Calculated properties

[PET-MAD-S 1.6+D3(BJ) (machine-learned potential)] NaLi2Zr3Rh3Sn3 (space group Imm2), at 12 GPa (remark: without LO-TO splitting): top optical phonon = 412 cm-1
[Stillinger-Weber (force field)] ZnTe (space group P6422), +2.25% uniaxial strain along [0001] (remark: doubtful: it relaxed to a cell whose proportions differ from the given one's by over 8%): lowest optical phonon at the zone centre (negative if imaginary) = 53.01 cm⁻¹
[HISS] hexagonal Cu1 Ge2 La2 Pd1 (space group #187): lowest optical phonon at the zone centre (negative if imaginary) = 47.97 cm⁻¹
[PBEsol+DMFT] Rb2FeIr3As4 (space group C222): largest lasting moment of a d shell in the paramagnet = 0.071 μB, largest instantaneous moment of a d shell = 1.686 μB, mass enhancement of the quasiparticles = 1.120
[r²SCAN+rVV10] trigonal F6 Ga1 In1 Sn1 (space group #143) (remark: doubtful): volume = 16 Å³/atom
[rVV10] rhombohedral disilicon hexabromide (space group #148), pressurized to 3 GPa (remark: without LO-TO splitting): top optical phonon = 553 cm-1
[HSE] trigonal Ba1 Ce2 Se3 (space group #164) (remark: doubtful): energy of formation = -2.1 eV/atom
[r²SCAN-L] trigonal Al1 Cu1 Pt1 (space group #164): volume = 14 Å³/atom
[GGA-PBEsol] rhombohedral Al4 As3 B1 Sb2 (space group #160): shear modulus (Hill average) = 31.54 GPa, Young's modulus (Hill average) = 81.62 GPa, elastic constant C11 = 102.9 GPa, elastic constant C12 = 46.56 GPa, elastic constant C13 = 37.84 GPa, elastic constant C33 = 147.6 GPa
[DFT-LDA] rhombohedral Ba1 Ga1 Pd2 (space group #166): density of states within about 0.2 eV of the Fermi level = 0.454 states/eV per atom, mean Fermi velocity = 5.111 10⁵ m/s
[DFT-LDA] FeSi (space group Pm-3m), at 3 GPa: density of states within about 0.2 eV of the Fermi level = 0.358 states/eV per atom, mean Fermi velocity = 2.028 10⁵ m/s
[GGA-PBEsol] monoclinic C1 N4 Si3 (space group #6): calculated band gap = 0.8 eV
[DFT-LDA] cubic indium(III) nitride, -2.4% (001) biaxial strain: volume = 15 Å³/atom; vs lab value: unstrained InN (P63mc): volume = 15.39 Å³/atom (diffraction)
[PET-MAD-S 1.6 (machine-learned potential)] tetragonal Nb1 W3 (space group #131): energy of formation = 0.1 eV/atom
[r²SCAN+SOC] VW2 (space group I4/mmm): volume = 15 Å³/atom
[PET-OMat-S (machine-learned potential)] trigonal Al2 As1 Ga1 N2 (space group #156): volume = 14 Å³/atom
[r²SCAN] orthorhombic AIS (space group #31): lowest optical phonon at the zone centre (negative if imaginary) = 10.85 cm⁻¹
[DFT-LDA] orthorhombic Be1 Hg2 Se2 Te1 (space group #36) (remark: doubtful: the gap is so narrow that the bands may be inverted): hole mass (harmonic mean over directions) = 0.249 m_e
[PET-OMat-S (machine-learned potential)] Na4LiI5 (space group Immm): lowest optical phonon at the zone centre (negative if imaginary) = -98.90 cm⁻¹
[r²SCAN] orthorhombic Mo2 Pb3 Sn1 (space group #42): density of states within about 0.4 eV of the Fermi level = 0.522 states/eV per atom, highest zone-centre vibration of the computed cell = 193.9 cm⁻¹, energy of mixing from MoSn2 and MoPb2 in the I4/mcm structure = 10.16 meV/atom
[PBEsol+D3(BJ)] tetragonal Ba2 Hf1 Se4 (space group #139), +1.5% (001) biaxial strain: energy relative to the unstrained cell = 5.232 meV/atom, mean in-plane stress, positive in tension = 1.839 GPa
[r²SCAN] tetragonal C1 Ge13 (space group #119), -1% (001) biaxial strain: strain normal to the (001) plane = 0.713 %
[HISS] orthorhombic Ag1 Cu5 La4 Pt2 (space group #42): calculated band gap = 0.0 eV
[GGA-PBEsol] Sr2AuO2Cl (space group R-3m): mean electron mass = 0.60 m_e